Calculated properties

* Hf3Ti2Se6Te4 (P3m1): PBE+D3(BJ) unit-cell edge length a 3.692 angstrom, c lattice constant 31.26 angstrom, calculated density 7.269 g/cm³, average nearest-neighbor distance ⟨d_NN⟩ 2.686 angstrom
* copper antimony disulfide (CuSbS2) (Pnma): PBE+D3(BJ) unit-cell edge length a 6.020 angstrom, b-axis lattice constant 3.768 angstrom, c lattice constant 14.21 angstrom, calculated density 5.139 g/cm³, average nearest-neighbor distance ⟨d_NN⟩ 2.331 angstrom [measured: a = 6.021, b = 3.802, c = 14.501 Å (orthorhombic chalcostibite, powder XRD, on the paper's own axes), density = 4.95 g/cm³ (chalcostibite)]
* CoNi3Si8 (Pmmm): PBE unit-cell edge length a 3.830 angstrom, b-axis lattice constant 5.401 angstrom, c lattice constant 7.658 angstrom, calculated density 4.820 g/cm³, average nearest-neighbor distance ⟨d_NN⟩ 2.327 angstrom, shortest Co nearest-neighbour distance 2.315 angstrom
* Ca2OF2 (Cmmm), at 4.5 GPa: r²SCAN unit-cell edge length a 3.557 angstrom, b-axis lattice constant 12.72 angstrom, c lattice constant 2.979 angstrom, calculated density 3.307 g/cm³, average nearest-neighbor distance ⟨d_NN⟩ 2.278 angstrom, shortest Ca nearest-neighbour distance 2.184 angstrom
* Cd6Se5Te (R3), +2% uniaxial strain along [0001]: PBEsol unit-cell edge length a 7.492 angstrom, c lattice constant 21.77 angstrom, calculated density 5.635 g/cm³, average nearest-neighbor distance ⟨d_NN⟩ 2.656 angstrom, shortest Te nearest-neighbour distance 2.787 angstrom, distance from tellurium to the furthest atom in its first coordination sphere 2.799 angstrom
* Mn2FePtZn4 (Pmmm): PBEsol unit-cell edge length a 2.704 angstrom, b-axis lattice constant 5.309 angstrom, c lattice constant 7.288 angstrom, calculated density 9.879 g/cm³, average nearest-neighbor distance ⟨d_NN⟩ 2.606 angstrom, shortest Pt nearest-neighbour distance 2.654 angstrom
* 33R-SiC (R3m): r²SCAN unit-cell edge length a 3.078 angstrom, c lattice constant 83.07 angstrom, calculated density 3.225 g/cm³, average nearest-neighbor distance ⟨d_NN⟩ 1.884 angstrom, minimum Si–neighbor distance d_min 1.883 angstrom [measured: a = 3.073, c = 82.96 Å (33R); SiC (phase not stated): density = 3.21 g/cm³ (platelets)]
* ilmenite silver bismuthate: PBEsol unit-cell edge length a 5.703 angstrom, c lattice constant 15.35 angstrom, calculated density 8.409 g/cm³, average nearest-neighbor distance ⟨d_NN⟩ 2.172 angstrom, shortest Bi nearest-neighbour distance 2.143 angstrom, distance from bismuth to the furthest atom in its first coordination sphere 2.194 angstrom [measured: a = 5.641, c = 16.118 Å (neutron powder diffraction), density = 8.18 g/cm³ (ilmenite-type, 296 K, from unit cell, neutron powder diffraction)]
* Sr2HgB2O6 (R-3m), -2% biaxial strain in the (0001) plane: r²SCAN unit-cell edge length a 5.161 angstrom, c lattice constant 18.40 angstrom, calculated density 5.792 g/cm³, average nearest-neighbor distance ⟨d_NN⟩ 1.695 angstrom, shortest B nearest-neighbour distance 1.376 angstrom, distance from boron to the furthest atom in its first coordination sphere 1.376 angstrom
* gallium(II) sulfide (GaS) (R3m), +2.4% uniaxial strain along [0001]: PBE+D3(BJ) unit-cell edge length a 3.583 angstrom, c lattice constant 23.57 angstrom, calculated density 3.869 g/cm³, average nearest-neighbor distance ⟨d_NN⟩ 2.341 angstrom, shortest S nearest-neighbour distance 2.341 angstrom, distance from sulfur to the furthest atom in its first coordination sphere 2.342 angstrom [measured: unstrained GaS (3-layer polytype, R3m): a = 3.601, c = 23.38 Å (powder, X-ray diffraction); unstrained GaS (hexagonal (lamellar), P63/mmc): density = 3.86 g/cm³]
* Ga2AlN3 (P3m1), P3m1 order with 33% unlike pairs: PBEsol unit-cell edge length a 3.158 angstrom, c lattice constant 15.38 angstrom, calculated density 5.213 g/cm³, average nearest-neighbor distance ⟨d_NN⟩ 1.919 angstrom
* SnGe3Si2N8 (Pm), +1.5% biaxial strain in the (001) plane: LDA unit-cell edge length a 7.970 angstrom, b-axis lattice constant 3.104 angstrom, c lattice constant 7.985 angstrom, calculated density 4.890 g/cm³, average nearest-neighbor distance ⟨d_NN⟩ 1.792 angstrom, shortest Si nearest-neighbour distance 1.740 angstrom
* HgZnSeTe (R3m): r²SCAN unit-cell edge length a 4.350 angstrom, c lattice constant 21.21 angstrom, calculated density 6.773 g/cm³, average nearest-neighbor distance ⟨d_NN⟩ 2.556 angstrom, shortest Se nearest-neighbour distance 2.440 angstrom, distance from selenium to the furthest atom in its first coordination sphere 2.691 angstrom
* YCuCoP2 (I-4m2), -3% uniaxial strain along [001]: PBE unit-cell edge length a 3.901 angstrom, c lattice constant 9.379 angstrom, calculated density 6.362 g/cm³, average nearest-neighbor distance ⟨d_NN⟩ 2.427 angstrom, shortest Y nearest-neighbour distance 2.988 angstrom, distance from yttrium to the furthest atom in its first coordination sphere 3.050 angstrom
* RbRu2Ge2 (Fddd): PBE unit-cell edge length a 6.778 angstrom, b-axis lattice constant 10.63 angstrom, c lattice constant 12.37 angstrom, calculated density 6.454 g/cm³, average nearest-neighbor distance ⟨d_NN⟩ 2.615 angstrom, shortest Ru nearest-neighbour distance 2.416 angstrom
* SnSi5C6 (P3m1): PBE unit-cell edge length a 3.176 angstrom, c lattice constant 15.68 angstrom, calculated density 4.015 g/cm³, average nearest-neighbor distance ⟨d_NN⟩ 1.907 angstrom, shortest Si nearest-neighbour distance 1.856 angstrom, distance from silicon to the furthest atom in its first coordination sphere 1.938 angstrom